Compound; Symmetry; System; Functional; Remark; Result; measured
monoclinic wolframite-type copper(II) tungstate; -; -; PBEsol+SOC; not the ground state; "density of states within about 0.4 eV of the Fermi level 0.264 states/eV per atom; largest spin moment on one atom 0.588 μB; largest orbital moment on one atom, in size 0.048 μB"; CuWO4 (triclinic cuproscheelite, P-1): ordered moment = 0.67 μB (for Cu)
Ag5Al7; Pm; -; GAM; doubtful: it relaxed to a cell whose proportions differ from the given one's by over 8%; density of states within about 0.4 eV of the Fermi level 0.358 states/eV per atom; -
Zr4FeRu3Co16; P-43m; -; SOGGA11; -; "density of states within about 0.4 eV of the Fermi level 1.431 states/eV per atom; spin polarisation near the Fermi level -46.34 %; largest spin moment on one atom 2.790 μB"; -
CuIn2S2Se2; C2; -; r²SCAN; -; density of states within about 0.4 eV of the Fermi level 0.663 states/eV per atom; -
HfNbTi2O8; Pmm2; P substituting for O (site 8 of 8), substitution level 1/16; LDA; -; density of states within about 0.4 eV of the Fermi level 0.272 states/eV per atom; -
silver orthoarsenate (Ag3AsO4); P-43n; -; LDA; -; density of states within about 0.4 eV of the Fermi level 0.319 states/eV per atom; -
Zr2Ir3In2; R-3m; neutral Zr vacancy, 28-atom cell; HSE06; -; density of states within about 0.4 eV of the Fermi level 0.342 states/eV per atom; -
Be17Ta2; R-3m; -; BEEF-vdW; -; density of states within about 0.4 eV of the Fermi level 0.175 states/eV per atom; -
IrRh6Zn; P4/mmm; Ru substituting for Rh (next to 4 Ir and 8 Rh), substitution level 1/24; r2SCAN+SOC; -; density of states within about 0.4 eV of the Fermi level 1.004 states/eV per atom; -
Mn4GaAl3; Pmmm; neutral Al-on-Mn antisite (next to 6 Al, 2 Ga and 4 Mn), 32-atom cell; PBEsol; -; "density of states within about 0.4 eV of the Fermi level 0.583 states/eV per atom; spin polarisation near the Fermi level -35.64 %; net spin moment of the cell 32.7 μB; largest spin moment on one atom 2.375 μB"; -
Ta5NbN3; R3; Sb substituting for Ta (site 3 of 3), substitution level 1/20; r2SCAN+SOC; -; density of states within about 0.4 eV of the Fermi level 0.442 states/eV per atom; -
Au7CuIn2Sb2; Fmmm; Ag substituting for Au (6-fold site), substitution level 1/14; AM05; -; density of states within about 0.4 eV of the Fermi level 0.380 states/eV per atom; -
Hf3Te2; I4/mmm; -; r²SCAN; -; density of states within about 0.4 eV of the Fermi level 0.514 states/eV per atom; -
hexagonal pentatitanium trisilicide; -; C substituting for Si, dopant: C, 5.56%; PBEsol; -; density of states within about 0.4 eV of the Fermi level 0.695 states/eV per atom; -
ZrTi3N4; Pmmm; -; mBEEF; -; density of states within about 0.4 eV of the Fermi level 0.406 states/eV per atom; -
Y5AgS4; C2/m; -; r²SCAN; -; density of states within about 0.4 eV of the Fermi level 0.461 states/eV per atom; -